First-principles data

PBEsol gives K2Fe2AlGaH12 (C2) (+3% (001) biaxial strain) an average volume per atom of 10.6 A^3/atom.
HSE06 gives As3NbO7 (C2221) (remark: doubtful: it includes the strain energy of another functional's geometry) an E_f of -1.48 eV atom⁻¹.
r²SCAN+D4 gives C15H7Cl2N4O2 (P21/c) (pressure: 2 GPa) a me* of 0.74 m0.
AK13 gives Y3TaO7 (Cmcm) (-3% biaxial strain in (010), no Poisson relaxation) a computed minimum direct band gap of 4.000 eV.
SevenNet-l3i5 (machine-learned potential) gives Cu5AgNi2 (I4/mmm) a lowest Γ-point phonon frequency excluding acoustic modes (imaginary reported as negative) of 107.8 cm⁻¹.
PBEsol+D3(BJ) gives C4H5N3O2 (P1) a me* of 2.63 m0.
vdW-DF2 gives monoclinic ZnWO4 (uniaxial strain ∥ [001]: +1%) a computed minimum direct band gap of 2.979 eV.
LDA gives C10H2F4O2S (P-1) (remark: doubtful) a directional harmonic mean hole mass ⟨1/mh*⟩⁻¹ of 8.416 m0.
CHGNet 0.3.0+D3(BJ) (machine-learned potential) predicts that GaAsO4 (C2/m) (remark: doubtful: it relaxed to a cell whose proportions differ from the given one's by over 8%) has a Voigt–Reuss–Hill shear modulus of 42.62 GPa, a VRH Young's modulus of 116.9 GPa, a VRH Poisson's ratio of 0.371, a polycrystalline P-wave velocity of 6.391 km/s, a transverse acoustic velocity vT in polycrystalline form of 2.895 km/s and a θD from the mean sound velocity of 432.4 K.
RPA@r²SCAN predicts that TaRu3 (Pm-3m) has an E_f of -0.20 eV atom⁻¹.
r²SCANh predicts that Cs2KGaF6 (Fm-3m) (+3% uniaxial strain along [001]) has a computed minimum direct band gap of 8.087 eV.
PBEsol gives Fe3Sn2 (R-3m) (-3% biaxial strain in the (0001) plane) an average volume per atom of 14.8 A^3/atom.
HSE06 gives Ta6InBi (Pm-3) a computed energy band gap of 0.00 eV.
LDA (VWN) predicts that In3S4 (P-43m) (remark: doubtful: it includes the strain energy of another functional's geometry) has a relative energy vs. the Fd-3m polymorph of 90.85 meV per atom.
r²SCAN predicts that AlGa4NSb4 (R3m) has an E_f of -0.04 eV atom⁻¹.
PET-OMat-S (machine-learned potential) gives LaPtGe2Si (I4mm) (remark: without LO-TO splitting) a maximum zone-center phonon frequency (no LO-TO splitting) of 355 cm⁻¹.
SOGGA predicts that MnZnCd2In3 (C2/m) (remark: doubtful) has a density of states N(E) averaged over approximately EF ± 0.2 eV of 0.445 states/eV per atom.
LDA gives BaAg2HfSe4 (I222) (remark: doubtful: it includes the strain energy of another functional's geometry) an E_f of -0.96 eV atom⁻¹.
BLYP predicts that Mg2Au2Ga (Immm) (+1% (010) biaxial strain) (remark: doubtful: it relaxed to a cell whose proportions differ from the given one's by over 8%) has an average volume per atom of 20.7 A^3/atom.
PBEsol+U predicts that Nd2CuO4 (I4/mmm) (remark: doubtful: the run may have ended in a false, metastable or unconverged electronic or spin state) has a density of states N(E) averaged over approximately EF ± 0.2 eV of 1.199 states/eV per atom and an electron spin polarization in an energy window around EF of 93.34 %.
PBEsol gives Y3Sc3RhPbSi (P-6) (-3.6% (0001) biaxial strain) (remark: doubtful: the average over energy may be far from the value at the Fermi level itself, and can even change the other way) a density of states N(E) averaged over approximately EF ± 0.2 eV of 1.027 states/eV per atom.
PBEsol predicts that GaAl5P5Sb (P3m1) (in the GaAl5P5As lattice) has a density of states N(E) averaged over approximately EF ± 0.4 eV of 0.071 states/eV per atom.
In experiments on unstrained BaSi2 (P-3m1), the volume is 25.20 Å³/atom (diffraction). PET-OMat-S (machine-learned potential) predicts that BaSi2 (P4332) (+1.2% biaxial strain in the (001) plane) has an average volume per atom of 26.2 A^3/atom.
HSE06 predicts that MnFe2PdNi2 (P4mm) (remark: doubtful: it relaxed to a cell whose proportions differ from the given one's by over 8%) has an E_f of -0.32 eV atom⁻¹.